When RbZn2AsSe in I-4m2 is calculated with MACE-MPA-0 (machine-learned potential), the average volume per atom is 30.4 A^3/atom.

When a 2D slab of GeBi2Te4 is calculated with HSE06@PBE (remark: doubtful), the conduction band minimum below the vacuum level is 4.52 eV.

In experiments on CaMoO3 (Pnma), the volume is 11.84 Å³/atom (diffraction). We ran PET-MAD-S 1.6 (machine-learned potential) on cubic perovskite CaMoO3 and found that its average volume per atom is 12.1 A^3/atom.

As measured, unstrained Mn3PtN (Pm-3m) has a volume of 12.53 Å³/atom (diffraction). We ran PET-OMat-S (machine-learned potential) on Mn3PtN in R-3m (+3% equibiaxial strain in (10-10)) and found that its average volume per atom is 13.0 A^3/atom.